First-principles data

Q: What does PBE+U give for Gd2Nb2O9Sr [Cmc2_1, No. 36]?
A: The unit-cell parameter a is 24.93 Å, the cell parameter along the b axis is 5.587 Å and the lattice parameter c is 5.719 Å.

Task: estimate the SevenNet-0 (machine-learned potential) result for NiAs-type PtSb [P6_3/mmc, No. 194].
Answer: atomic volume 21.3 Å³ per atom
Measurements on PtSb (P63/mmc) find a volume of 20.20 Å³/atom (diffraction).

Task: estimate the DFT-PBEsol result for rock salt AgCl (uniaxial strain ∥ [110]: +1.5%, transverse dimensions constant).
Answer: effective mass of electrons 0.25 m_0
In the lab, unstrained AgCl (Fm-3m) shows an electron mass of 0.43 m_e (polaron).

Task: estimate the DFT (LDA) result for AlGaSb2 [P-4m2, No. 115].
Answer: calculated bandgap energy 0.51 eV

Q: What does DFT-PBE give for HfO4Zr [Pc, No. 7]?
A: The min. Zr–1NN distance is 2.054 Å and the longest Zr–neighbour distance in the first coordination sphere is 2.293 Å.

Task: estimate the SevenNet-0 (machine-learned potential) result for GeHfO8Si2 [I-4, No. 82].
Answer: atomic volume 9.5 Å³ per atom

Task: estimate the DFT (LDA) result for Cd2SeTe [R3m, No. 160].
Answer: ΔHf -0.43 eV/atom

Task: estimate the DFT-PBE result for Cl3I2Na5 [C2/m, No. 12] (biaxially strained by -0.5% in the (001) plane).
Answer: atomic volume 27.6 Å³ per atom

Q: What does DFT-PBEsol give for SbSeTh [P4/nmm, No. 129]?
A: The unit-cell parameter a is 4.231 Å, the lattice parameter c is 8.647 Å, the mass per unit volume is 9.285 g/cm³ and the mean NN distance is 2.995 Å.

Q: What does r2SCAN+D4 give for As2GaIn2P [Cm, No. 8]?
A: The calculated min. direct gap is 0.643 eV.

Q: What does r2SCAN+rVV10 give for GeNi3PdSi3 [Pm, No. 6] (at a pressure of 16 GPa)?
A: The density of states within about 0.2 eV of the Fermi energy is 0.265 states/eV per atom.

Task: estimate the DFT-PBEsol result for zinc blende AsGa (biaxially strained by -2% in the (001) plane).
Answer: calculated bandgap energy 0.47 eV
In experiments on unstrained AsGa (zincblende, F-43m), the band gap is 1.42 eV (297 K, earlier measurement quoted from literature).

Task: estimate the DFT-r2SCAN result for CuAu-ordered AsGa2Sb (biaxially strained by +1.6% in the (100) plane).
Answer: E(ε) − E(0) 5.146 meV per atom and average in-plane normal stress (+ tensile, − compressive) 2.013 GPa

Task: estimate the DFT-PBEsol result for GaInLu2O6 [R3, No. 146].
Answer: elastic stiffness coefficient c33 219.0 GPa, elastic stiffness coefficient c44 66.42 GPa, isotropic Poisson ratio (VRH) 0.322, longitudinal wave velocity of the polycrystalline aggregate 5.558 km/s, transverse sound velocity vt of the polycrystalline aggregate 2.845 km/s and θD from the mean sound velocity 410.4 K

Task: estimate the DFT-PBE result for Na2O2Pt [Immm, No. 71] (biaxially strained by -1.2% in the (001) plane).
Answer: orientationally averaged effective hole mass (harmonic average) 2.315 m_0, E(ε) − E(0) 2.300 meV per atom and average in-plane normal stress (+ tensile, − compressive) -2.005 GPa

Q: What does WC give for FePb2TaO6 [Fm-3m] (+1% biaxial strain in the (111) plane) (remark: doubtful)?
A: The magnetization M is 0.50 μB per atom.

Task: estimate the DFT-HSE06 result for O6PbSr2Ti [I4/m, No. 87].
Answer: calculated min. direct gap 3.217 eV

Task: estimate the MACE-MPA-0 (machine-learned potential) result for HgZnSSe [P3m1] (-3.6% biaxial strain in the (10-10) plane).
Answer: E(ε) − E(0) 17.49 meV per atom and average in-plane normal stress (+ tensile, − compressive) -3.090 GPa

Q: What does DFT-PBEsol give for IrCu3 [C2/m]?
A: The atomic volume is 12.2 Å³ per atom.

Task: estimate the rev-vdW-DF2 result for Ge2SbScTe5 [P3m1, No. 156].
Answer: unit-cell parameter a 4.215 Å, lattice parameter c 17.05 Å, mass per unit volume 6.013 g/cm³ and mean NN distance 2.932 Å

Q: What does DFT-PBE give for a 2D sheet of MnTe (using the CuTe cell parameters) (remark: doubtful)?
A: The E_vac − EF is 4.23 eV.

Task: estimate the GW (G₀W₀@PBE) result for MgO2Zn [P3m1, No. 156] (biaxially strained by +3% in the (0001) plane).
Answer: calculated bandgap energy 3.38 eV
When Mg0.5Zn0.5O (alloy) is measured, the band gap is 4.5 eV (film).

Task: estimate the PET-MAD-S 1.6 (machine-learned potential) result for SrC2N2Se2 [C2/c] (-2.4% uniaxial strain along [001]).
Answer: atomic volume 20.5 Å³ per atom

Task: estimate the DFT-PBE result for Hf2O8TiZr [Pmm2, No. 25].
Answer: calculated bandgap energy 2.35 eV

Q: What does PET-OMat-S (machine-learned potential) give for Hf5Si8Zr3 [Pmm2, No. 25] (at a pressure of 2 GPa)?
A: The atomic volume is 17.7 Å³ per atom.

Task: estimate the rev-vdW-DF2 result for Se7Ta2TeW2 [P1, No. 1] (+1.6% [001] uniaxial strain).
Answer: calculated bandgap energy 0.00 eV

Q: What does DFT-PBE give for HoMn6Sn4Zn2 [P6/mmm, No. 191]?
A: The unit-cell parameter a is 5.363 Å and the lattice parameter c is 8.925 Å.

Task: estimate the vdW-DF-C09 result for MoP2 [C2/m] (remark: doubtful: it includes the strain energy of another functional's geometry).
Answer: ΔHf -0.56 eV/atom

Task: estimate the revPBE result for Fe2IrPd [P4/mmm, No. 123] (biaxially strained by -0.8% in the (001) plane).
Answer: magnetization M 0.00 μB per atom

Task: estimate the DFT-HSE06 result for GeHf2O6 [C222, No. 21] (biaxially strained by -2% in the (100) plane).
Answer: calculated min. direct gap 6.000 eV

Q: What does DFT-PBE give for Co2Cu [P-3m1, No. 164] (remark: doubtful: it includes the strain energy of another functional's geometry)?
A: The ΔHf is 0.09 eV/atom.

Task: estimate the PET-MAD-S 1.6 (machine-learned potential) result for Cd2Pb2S5Sn [R3m, No. 160].
Answer: ΔHf -0.66 eV/atom